Computed values

B1 NaF | revPBE+SOC | theoretical band gap E<sub>g</sub>: 6.62 eV; vs expt.: band gap 11.6 eV (NaCl structure)
ordered Mg<sub>0.25</sub>Cd<sub>0.25</sub>Zn<sub>0.5</sub>Te (Cm, No. 8), (001) biaxial strain, ε = +2.25% | DFT (LDA) | theoretical band gap E<sub>g</sub>: 0.75 eV
Hf4Ti3N7 (C2/m), +2% uniaxial strain along [010] | DFT-PBEsol | theoretical band gap E<sub>g</sub>: 0.00 eV
ordered In<sub>0.5</sub>Ga<sub>1.5</sub>NAs (Pm, No. 6), 8 GPa | DFT-PBE | theoretical band gap E<sub>g</sub>: 0.00 eV
ordered LiTa<sub>0.5</sub>Nb<sub>0.5</sub>O<sub>3</sub> (P4/m, No. 83) | DFT-PBE | theoretical band gap E<sub>g</sub>: 2.12 eV
SiGeAs<sub>2</sub>O (P2<sub>1</sub>, No. 4) | DFT-PBE | theoretical band gap E<sub>g</sub>: 0.93 eV
NaCu<sub>3</sub>O<sub>2</sub> (R-3m, No. 166), 5 GPa | WC | theoretical band gap E<sub>g</sub>: 1.38 eV
Sc<sub>2</sub>Ge<sub>2</sub>Te<sub>5</sub> (P-3m1, No. 164), under biaxial strain of +1.6% in the (0001) plane, other dimensions fixed | rev-vdW-DF2 | theoretical band gap E<sub>g</sub>: 0.78 eV
AgCu5Sn2 (Pm), +1% biaxial strain in the (010) plane | DFT-PBEsol | theoretical band gap E<sub>g</sub>: 0.00 eV
olivine-type MgAl<sub>2</sub>S<sub>4</sub>, (010) biaxial strain, ε = +2.25% | DFT-r2SCAN | theoretical band gap E<sub>g</sub>: 3.32 eV; vs expt.: MgAl2S4 (Pnma): optical gap 4.33 eV (at 13 K, by optical absorption, on a single crystal)
ZrS<sub>2</sub> (I4<sub>1</sub>/amd, No. 141) | rSCAN | theoretical band gap E<sub>g</sub>: 0.67 eV; vs expt.: ZrS2 (1T octahedral layered, P-3m1): band gap 1.68 eV
InBiS<sub>2</sub> (P-6m2, No. 187), 6 GPa | r²SCAN+SOC | theoretical band gap E<sub>g</sub>: 0.00 eV
fcc Pd, uniaxial strain ∥ [111]: +0.5% | DFT-PBEsol | theoretical band gap E<sub>g</sub>: 0.00 eV; vs expt.: unstrained Pd (Fm-3m): band gap 0 eV (a metal, no gap)
R-phase BiFeO<sub>3</sub>, +1.6% strain along [0001], no Poisson relaxation | DFT-PBE (remark: not the ground state) | theoretical band gap E<sub>g</sub>: 0.00 eV
VO<sub>2</sub>(R) | vdW-DF-cx | theoretical band gap E<sub>g</sub>: 0.00 eV; vs expt.: VO2 (monoclinic M1, P21/c): band gap 0.6 eV
Mn<sub>2</sub>AlAs<sub>3</sub> (P-6m2, No. 187) | DFT-PBE | theoretical band gap E<sub>g</sub>: 0.00 eV
Si<sub>3</sub>H (P-3m1, No. 164), (0001) biaxial strain, ε = +2% | PBEsol0 | theoretical band gap E<sub>g</sub>: 2.19 eV
Ta (Im-3m, No. 229), (001) biaxial strain, ε = +2% | DFT-PBE | theoretical band gap E<sub>g</sub>: 0.00 eV; vs expt.: unstrained Ta (Im-3m): band gap 0 eV (a metal, no gap)
2H-WSe<sub>2</sub>, +3% shear, axes [1-100] and [0001] | DFT (LDA) | theoretical band gap E<sub>g</sub>: 0.81 eV; vs expt.: unstrained WSe2 (2H, P63/mmc): band gap 1.3 eV (time-resolved ARPES)
CdS (P6<sub>3</sub>/mmc, No. 194) | DFT-HSE06 | theoretical band gap E<sub>g</sub>: 1.72 eV; vs expt.: CdS (phase not stated): band gap 2.4 eV (direct, bulk)
ordered EuGa<sub>0.5</sub>Al<sub>1.5</sub> (R-3m, No. 166), under biaxial strain of -2.25% in the (0001) plane, other dimensions fixed | DFT-PBE | theoretical band gap E<sub>g</sub>: 0.00 eV
Zr2TiPdSi4 (Pm), +1.5% uniaxial strain along [001] | DFT-PBEsol | theoretical band gap E<sub>g</sub>: 0.00 eV
NbMo2ReS8, sheet, +2% biaxial strain in its plane | GFN1-xTB (tight binding) | theoretical band gap E<sub>g</sub>: 0.20 eV
ordered Ba<sub>0.5</sub>Ca<sub>0.5</sub>SnO<sub>3</sub> (Imm2, No. 44) | HSE06@PBE | theoretical band gap E<sub>g</sub>: 3.21 eV